DFT results

PBE gives FeSi-type MnSi an a-axis lattice constant of 4.518 angstrom, a ρ of 5.981 g/cm3, an average nearest-neighbor distance ⟨dNN⟩ of 2.279 angstrom and a minimum nearest-neighbour distance of 2.279 angstrom. As measured, it has a = 4.557 Å (cubic) and a density of 5.9 g/cm³ (given as specific gravity).
PBEsol gives a substitutional tin impurity (site 1 of 2) in R8 Ge (doped with 12.5% tin) (remark: doubtful: the cells may differ in a second way, such as a distortion that only some of them made, so their differences needn't come from the stated change) an a-axis lattice constant of 10.11 angstrom, a unit-cell parameter c of 5.981 angstrom, an average distance from the dopant site to its 4 nearest neighbors of 2.673 angstrom and a volumetric strain based on volume per atom of 7.231 %.
PBE gives Rb2Sb2Al2O7 in P-3m1 an a-axis lattice constant of 5.749 angstrom, a unit-cell parameter c of 8.617 angstrom, a ρ of 3.907 g/cm3, an average nearest-neighbor distance ⟨dNN⟩ of 2.004 angstrom and an average distance between Sb and its 3 nearest neighbours of 1.978 angstrom.
PBEsol gives Al3NP2 in C222 an a-axis lattice constant of 5.091 angstrom, a lattice parameter b of 15.20 angstrom and a unit-cell parameter c of 5.099 angstrom.
PBE gives Al2BAs3 in P3m1 an a-axis lattice constant of 3.843 angstrom, a unit-cell parameter c of 9.574 angstrom, a ρ of 3.927 g/cm3, an average nearest-neighbor distance ⟨dNN⟩ of 2.287 angstrom and a minimum nearest-neighbour distance of 2.089 angstrom.
PBE predicts that gallium at the germanium position in ilmenite-type ZnGeO3 in R-3 (doped with 12.5% gallium) has an a-axis lattice constant of 5.059 angstrom, a unit-cell parameter c of 14.03 angstrom, an average distance from the dopant site to its 6 nearest neighbors of 2.013 angstrom and a volumetric strain based on volume per atom of 0.173 %.
PBEsol predicts that hcp Cu in P6_3/mmc has an a-axis lattice constant of 2.514 angstrom, a unit-cell parameter c of 4.150 angstrom, a ρ of 9.292 g/cm3, an average nearest-neighbor distance ⟨dNN⟩ of 2.514 angstrom and a minimum nearest-neighbour distance of 2.514 angstrom. Experiment gives Cu (cubic, Fm-3m) a density of 8.96 g/cm³ (298 K).
r2SCAN gives rock-salt CsCl in Fm-3m an a-axis lattice constant of 7.003 angstrom. In experiments on it, a = 7.02 Å (halite type, high-temperature phase).
LDA gives Pt substituting for Cu in θ-CuGa2 in P4/mmm (1 in 8) an a-axis lattice constant of 2.796 angstrom, a unit-cell parameter c of 5.704 angstrom, an average distance from the dopant site to its 12 nearest neighbors of 2.671 angstrom and a volumetric strain based on volume per atom of 1.289 %.
PBE+D3(BJ) predicts that black As has an a-axis lattice constant of 3.746 angstrom, a lattice parameter b of 10.85 angstrom and a unit-cell parameter c of 4.267 angstrom. In experiments on it, a = 3.64, b = 11.09, c = 4.46 Å (orthorhombic black-phosphorus type, X-ray diffraction, on the paper's own axes).
r2SCAN gives K2OsBr6 in Fm-3m an a-axis lattice constant of 10.35 angstrom. Experiment gives K2OsBr6 (Fm-3m) a = 10.32 Å (K2PtCl6 type (J1_1)).
LDA gives a freestanding sheet of CrTa3Se8 an a-axis lattice constant of 3.393 angstrom, a lattice parameter b of 11.60 angstrom and a thickness between the outermost atoms of 3.354 angstrom.
r2SCAN predicts that NbYO4 in P2/c has an a-axis lattice constant of 5.107 angstrom, a lattice parameter b of 5.431 angstrom and a unit-cell parameter c of 5.312 angstrom.
PBE+D3(BJ) gives tolbachite (CuCl2) in C2/m an a-axis lattice constant of 6.836 angstrom, a lattice parameter b of 3.316 angstrom, a unit-cell parameter c of 6.538 angstrom, a ρ of 3.455 g/cm3, an average nearest-neighbor distance ⟨dNN⟩ of 2.284 angstrom and an angle between the a and c axes of the conventional cell of 119.3 degrees. In experiments on it, a = 6.897, b = 3.296, c = 6.816 Å (monoclinic layered, 293 K, x-ray powder diffraction, on the paper's own axes) and the density is 3386 kg/m³, or 3.386 g/cm³ (298 K).
PBEsol predicts that manganese at the lithium position in LiHS in Pmc2_1 (doped with 25% manganese) has an a-axis lattice constant of 6.043 angstrom, a lattice parameter b of 3.754 angstrom, a unit-cell parameter c of 7.607 angstrom, an average distance from the dopant site to its 4 nearest neighbors of 2.381 angstrom and a volumetric strain based on volume per atom of -5.652 %.
PBE predicts that Al3N2P in Imm2 has an a-axis lattice constant of 3.343 angstrom, a lattice parameter b of 10.14 angstrom, a unit-cell parameter c of 4.716 angstrom, a ρ of 2.905 g/cm3, an average nearest-neighbor distance ⟨dNN⟩ of 1.985 angstrom and a minimum nearest-neighbour distance of 1.919 angstrom.
LDA predicts that Co2Mn in P-3m1 has an a-axis lattice constant of 2.394 angstrom and a unit-cell parameter c of 5.879 angstrom.
r2SCAN gives TaP in I4_1md an a-axis lattice constant of 3.323 angstrom, a unit-cell parameter c of 11.41 angstrom, a ρ of 11.17 g/cm3, an average nearest-neighbor distance ⟨dNN⟩ of 2.526 angstrom and a minimum nearest-neighbour distance of 2.526 angstrom. Experiment gives TaP (I41md) a = 3.317, c = 11.33 Å and a density of 11.15 g/cm³ (tetragonal).
PBE predicts that magnesium at the aluminum position in Al3InAs4 in P-43m (1 out of 12) has an a-axis lattice constant of 5.858 angstrom, an average distance from the dopant site to its 4 nearest neighbors of 2.603 angstrom and a volumetric strain based on volume per atom of 0.979 %.
PBE gives Zn2Mg3O5 in R-3m an a-axis lattice constant of 6.062 angstrom and a unit-cell parameter c of 37.09 angstrom.
PBEsol predicts that Ti2SiGe3 in P2/c has an a-axis lattice constant of 4.933 angstrom, a lattice parameter b of 8.446 angstrom, a unit-cell parameter c of 4.994 angstrom, a ρ of 6.269 g/cm3, an average nearest-neighbor distance ⟨dNN⟩ of 2.589 angstrom and an angle between the a and c axes of the conventional cell of 119.5 degrees.
PBEsol gives indium at the platinum position in PtTe in R-3m (1 out of 14) an a-axis lattice constant of 3.991 angstrom, a unit-cell parameter c of 19.83 angstrom, an average distance from the dopant site to its 6 nearest neighbors of 2.828 angstrom and a volumetric strain based on volume per atom of 1.352 %.
PBE predicts that hafnium at the titanium position (site 2 of 3) in Mo4Ti4C5 in Cm (1 out of 8) has an a-axis lattice constant of 10.45 angstrom, a lattice parameter b of 6.118 angstrom, a unit-cell parameter c of 6.070 angstrom, an average distance from the dopant site to its 3 nearest neighbors of 2.253 angstrom and a volumetric strain based on volume per atom of 1.161 %.
PBEsol gives S substituting for As (site 5 of 6) in Ga2AlAs3 in Cm (8.33% S) an a-axis lattice constant of 20.85 angstrom, a lattice parameter b of 4.041 angstrom, a unit-cell parameter c of 6.973 angstrom, an average distance from the dopant site to its 4 nearest neighbors of 2.477 angstrom and a volumetric strain based on volume per atom of 0.196 %.